Calculated properties

Crystal	Symmetry	System	Functional	Result	measured
GePdTi	#216	-	rSCAN	frequency of the lowest Γ-point optical mode (negative values denote imaginary frequencies) 204.5 cm-1	-
Ga$_{2}$Y	#191	-	PBE+rVV10L	E$_{form}$ -0.68 eV per atom	formation enthalpy = -204.3 kJ/mol (powder, high-temperature direct synthesis calorimetry)
Na (elemental sodium)	#229	+1% biaxial strain in the (110) plane	r2SCAN	computed bandgap 0.00 eV	unstrained Na (bcc, Im-3m): band gap = 0 eV (a metal, no gap)
As$_{2}$BGa	#115	-	PBEsol	c$_{33}$ 180.5 GPa; c$_{44}$ 80.46 GPa; Poisson's ratio (Hill) 0.217; empirical-model Hv 10.14 GPa; polycrystalline longitudinal elastic wave velocity v$_{l}$ 5.887 km s⁻¹; transverse elastic wave velocity in the polycrystal 3.538 km s⁻¹	-
ZnO	F-43m	-	PBEsol on HSE06 bands + spin-orbit coupling	isotropic average of the electron mobility at T = 300 K 311.3 cm²/Vs	ZnO (wurtzite, P63mc): electron mobility = 200 cm²/(V s) (bulk)
NaCl-type lutetium monosulfide	-	-	PET-OMat-S (machine-learned potential)	cell volume per atom 19.4 Å^3/atom	volume = 18.82 Å³/atom (diffraction)
As$_{2}$CuY	#129	-	PET-OMAD-S (machine-learned potential)	c$_{44}$ 28.91 GPa; Poisson's ratio (Hill) 0.306; polycrystalline longitudinal elastic wave velocity v$_{l}$ 4.649 km s⁻¹; transverse elastic wave velocity in the polycrystal 2.457 km s⁻¹; θ$_{D}$^el 311.4 K	Debye temperature = 265 K (polycrystal, calorimetric, heat-pulse calorimetry)
LiRhAl2	Fm-3m	-	LDA	frequency of the lowest Γ-point optical mode (negative values denote imaginary frequencies) 215.3 cm-1	-
beta-cristobalite silicon dioxide	#122	+2% uniaxial strain along [001]	PBEsol	frequency of the lowest Γ-point optical mode (negative values denote imaginary frequencies) 127.6 cm-1	-
AlC$_{2}$V	#166	-	PBEsol	θ$_{D}$^el 907.7 K	-
AlAs (aluminium arsenide)	-	on the lattice of GaAs	PBE	computed lowest direct bandgap 1.940 eV	unstrained AlAs (zincblende, F-43m): smallest direct gap = 3.02 eV (300 K, earlier measurement quoted from literature)
body-centered cubic elemental rubidium	-	at 2 GPa	PBEsol	cell volume per atom 60.5 Å^3/atom	Rb (Im-3m) at ambient pressure: volume = 88.37 Å³/atom (77 K, diffraction)
rock-salt strontium monoselenide	#225	-	HSE06@PBE	computed bandgap 3.08 eV	band gap = 3.81 eV (NaCl structure, 2 K, indirect, X-Gamma)
MgSe$_{2}$TeZn$_{2}$	#156	on the lattice of CdZn2Se2Te	PBE0	computed bandgap 2.47 eV	-
CuIn$_{2}$Rh	#123	-	PET-OMat-S (machine-learned potential)	E$_{form}$ -0.14 eV per atom	-
hieratite (potassium silicofluoride)	-	at 3 GPa	LDA	cell volume per atom 11.8 Å^3/atom	K2SiF6 (Fm-3m) at ambient pressure: volume = 14.99 Å³/atom (diffraction)